Computed values

compound; symmetry; method; mean atomic volume [Å³/atom]; expt.
hexagonal intermetallic Tl₂Bi; P6̄2m; r2SCAN; 33.3; -
monoclinic TlGe₃TeI₅; P2₁/m; optB86b-vdW; 35.4; -
NbSe2; P63/mmc; r2SCAN; 23.2; NbSe2 (P-6m2): volume = 21.56 Å³/atom (diffraction)
hexagonal strontium lutetium technetium hydride SrLuTcH₆; P6₃mc; r2SCAN; 10.3; -
cubic sodium tantalum telluride Na₃TaTe₄; I4̄3m; r2SCAN+rVV10; 31.6; -
tetragonal lead tin selenide Pb₄SnSe₅; I4/m; r2SCAN+rVV10; 28.5; -
orthorhombic strontium tin chloride SrSn₂Cl₆; P2₁2₁2₁; r2SCAN+rVV10; 25.7; -
tetragonal CaBeAsF; P4/nmm; r2SCAN; 15.5; -
trigonal lithium niobium telluride LiNbTe₂; P3̄m1; r2SCAN; 24.1; -
tetragonal rhodium indium hydride Rh₂InH₂; I4/mmm; r2SCAN; 10.4; -
orthorhombic CuAlSeS; Pmm2; HSE06; 20.2; -
tetragonal technetium beryllium boride Tc₂BeB₂; P4/mbm; r2SCAN; 9.4; -